ZrNbC2 (space group R-3m) was studied in DFT (PBE), where its formation enthalpy equals -0.8 eV atom⁻¹.
Au2MnGeS4 (space group I-42m) was studied in DFT (PBEsol), where its formation enthalpy equals -0.2 eV atom⁻¹.
Within DFT (PBEsol), BaFe2HfO6 (space group P4/mmm) is found to have a formation enthalpy of -2.1 eV atom⁻¹.
Within DFT (PBE), ordered Mg0.5Hg0.5B2C2 (space group P2/m) is found to have a formation enthalpy of 0.1 eV atom⁻¹.
Ca2TiSnO6 (space group R3m) was studied in MACE-MPA-0 (machine-learned potential), where its formation enthalpy equals -2.7 eV atom⁻¹.
W2SSe3 (space group P-3m1) was studied in DFT-LDA (remark: doubtful: it includes the strain energy of another functional's geometry), where its formation enthalpy equals -0.7 eV atom⁻¹.
Within vdW-DF-cx, TiAl3O6 (space group R3) is found to have a formation enthalpy of -3.1 eV atom⁻¹.
Within r²SCAN+rVV10, RuNi2Cu (space group R3m) (remark: doubtful: it includes the strain energy of another functional's geometry) is found to have a formation enthalpy of 0.2 eV atom⁻¹.
ScGaAlN3 (space group P3m1) was studied in MACE-MPA-0 (machine-learned potential), where its formation enthalpy equals -1.0 eV atom⁻¹.
Mn2CrFe3O8 (space group R-3m) was studied in PBE+U, where its formation enthalpy equals -2.0 eV atom⁻¹.
ScGa2AlN4 (space group Pm) was studied in PET-OMAD-S+D3(BJ) (machine-learned potential), where its formation enthalpy equals -1.1 eV atom⁻¹.
AlB7As8 (space group Fmm2) was studied in MACE-MPA-0+D3(BJ) (machine-learned potential), where its formation enthalpy equals 0.5 eV atom⁻¹.
Within DFT-LDA, WReSe2Te2 (space group P3m1) (remark: doubtful: it includes the strain energy of another functional's geometry) is found to have a formation enthalpy of -0.1 eV atom⁻¹.
LiInTe2 (space group P3m1) was studied in DFT (PBEsol), where its formation enthalpy equals -0.5 eV atom⁻¹.
Within DFT (PBE), β-Si3N4 (space group P63/m) (remark: doubtful: it includes the strain energy of another functional's geometry) is found to have a formation enthalpy of -1.1 eV atom⁻¹. In the lab, it shows a formation enthalpy of -828 kJ/mol, or -1.226 eV/atom (powder, 298.15 K, fluorine combustion calorimetry).
Within DFT (PBE), ordered Sn0.75Si0.25C (space group P-43m) is found to have a formation enthalpy of 0.6 eV atom⁻¹.
Mg4ScNbO8 (space group I-4) was studied in DFT-LDA (remark: doubtful: it includes the strain energy of another functional's geometry), where its formation enthalpy equals -3.0 eV atom⁻¹.
ordered Cs0.5Na0.5GeBr3 (space group Pm) was studied in r²SCAN+D3(BJ) (remark: doubtful: it includes the strain energy of another functional's geometry), where its formation enthalpy equals -1.3 eV atom⁻¹.
ordered Hf0.5Zr0.5GeO4 (space group I-4m2) was studied in DFT (PBEsol), where its formation enthalpy equals -2.6 eV atom⁻¹.
BaSrNbTiO6 (space group Pmmm) was studied in DFT-LDA (remark: doubtful: it includes the strain energy of another functional's geometry), where its formation enthalpy equals -3.4 eV atom⁻¹.
NiPt (space group Pm-3m) was studied in DFT (PBEsol) (remark: doubtful: it includes the strain energy of another functional's geometry), where its formation enthalpy equals 0.0 eV atom⁻¹. Experiment gives NiPt (P4/mmm) a formation enthalpy of -0.096 eV/atom (298 K, calorimetry).
ZrSi4C3Ge2 (space group R3m) was studied in rev-vdW-DF2, where its formation enthalpy equals 0.0 eV atom⁻¹.
TaVO5 (space group I4mm) was studied in DFT (PBEsol) (remark: doubtful), where its formation enthalpy equals -2.4 eV atom⁻¹.
Within DFT (PBEsol), BaGa2Al2 (space group Imm2) is found to have a formation enthalpy of -0.4 eV atom⁻¹.
MgEuPb (space group Pnma) was studied in PBE+U, where its formation enthalpy equals -0.5 eV atom⁻¹.
HfSnO4 (space group P-4m2) was studied in PBE+rVV10L, where its formation enthalpy equals -2.6 eV atom⁻¹.
HfWSi2 (space group P4/mmm) was studied in DFT (PBEsol) (remark: doubtful: it includes the strain energy of another functional's geometry), where its formation enthalpy equals -0.3 eV atom⁻¹.
Within DFT-LDA, TiPtSi2 (space group Pmma) is found to have a formation enthalpy of -0.7 eV atom⁻¹.
BiRuAl2O6 (space group R3) was studied in LAK (remark: doubtful: it includes the strain energy of another functional's geometry), where its formation enthalpy equals -2.1 eV atom⁻¹.
PdO (space group Fm-3m) was studied in MACE-MPA-0 (machine-learned potential), where its formation enthalpy equals -0.1 eV atom⁻¹. In the lab, PdO (P42/mmc) shows a formation enthalpy of -0.598 eV/atom (298 K).
fluorite-type LuH2 was studied in PET-OMAD-S (machine-learned potential), where its formation enthalpy equals -0.6 eV atom⁻¹. Measurements on it find a formation enthalpy of -49.5 kcal/mol (from dissociation pressures).
Mg6SeTe5 (space group Cmmm) was studied in r2SCAN meta-GGA, where its formation enthalpy equals -1.0 eV atom⁻¹.